Calculated properties

When zinc-blende Si₀.₅Ge₀.₅ in F4̄3m (+1% isotropic strain within the (111) plane) is calculated with DFT (r2SCAN), the cell volume per atom is 21.6 Å³ per atom. When Rb2TaSBr5 in I4mm is calculated with DFT (r2SCAN), the cell volume per atom is 32.8 Å³ per atom. We ran hybrid DFT (HSE06) on tetragonal CuRu₂NbW₂ in P4mm and found that its cell volume per atom is 14.7 Å³ per atom. When monoclinic Ti₄S₅O in C2 is calculated with DFT (PBEsol), the cell volume per atom is 15.7 Å³ per atom. We ran DFT-LDA on TaNb3Se2 in P4mm (+3% biaxial strain in the (001) plane) and found that its cell volume per atom is 19.0 Å³ per atom. We ran r2SCAN+rVV10 on trigonal MoW₂GeC₄ in P3m1 and found that its cell volume per atom is 12.5 Å³ per atom. We ran PET-OMat-S (machine-learned potential) on cubic AlMo in Pm3̄m and found that its cell volume per atom is 15.2 Å³ per atom. Experiment gives Te3SeO8 (P-1) at ambient pressure a volume of 14.64 Å³/atom (diffraction). When Te3SeO8 in C2 (at 8 GPa) is calculated with r2SCAN+D3(BJ)-ATM, the cell volume per atom is 12.7 Å³ per atom. We ran DFT (r2SCAN) on TaAl5 in P4/mmm and found that its cell volume per atom is 16.2 Å³ per atom. When trigonal Zn₅MgSe₄Te₂ in P3m1 is calculated with DFT (r2SCAN), the cell volume per atom is 25.3 Å³ per atom. When MgHg2Zn3S6 in P3m1 (at 0.5 GPa) is calculated with DFT (r2SCAN), the cell volume per atom is 21.9 Å³ per atom. We ran r2SCAN+SOC on tetragonal Ag₃IrSc₄ in P4/mmm and found that its cell volume per atom is 19.0 Å³ per atom. When AlInSi2O7 in C2 is calculated with DFT (r2SCAN), the cell volume per atom is 10.7 Å³ per atom. We ran DFT (r2SCAN) on orthorhombic Ir₂Ta in Cmcm and found that its cell volume per atom is 15.3 Å³ per atom. When orthorhombic AlIn₃As₃Sb in Pmm2 (P = 2 GPa) is calculated with AM05, the cell volume per atom is 27.4 Å³ per atom. When Nb3C2As in P63/mmc is calculated with PET-OMat-S (machine-learned potential), the cell volume per atom is 13.5 Å³ per atom. We ran hybrid DFT (HSE06) on V3Ta5 in P4/mmm and found that its cell volume per atom is 16.3 Å³ per atom. When monoclinic Al₄SiGe₃P₄ in Cm is calculated with hybrid DFT (HSE06), the cell volume per atom is 21.2 Å³ per atom. When Sn2TiS3Se3 in P3m1 is calculated with optB88-vdW, the cell volume per atom is 24.1 Å³ per atom. When cubic InAuTi in F4̄3m (+3% isotropic strain within the (001) plane) is calculated with DFT (r2SCAN), the cell volume per atom is 21.3 Å³ per atom. We ran vdW-DF-cx on rhombohedral AuAg₂Sr in R3m and found that its cell volume per atom is 24.0 Å³ per atom. We ran DFT (PBEsol) on ScInAl2N4 in P2/m (-1% biaxial strain in the (001) plane) and found that its cell volume per atom is 9.9 Å³ per atom. We ran DFT (PBEsol) on Cs2La2SSe3 in P3m1 and found that its cell volume per atom is 33.9 Å³ per atom. We ran DFT (PBEsol) on orthorhombic ordered SnSb₀.₅As₂.₅ in Fmm2 and found that its cell volume per atom is 23.1 Å³ per atom.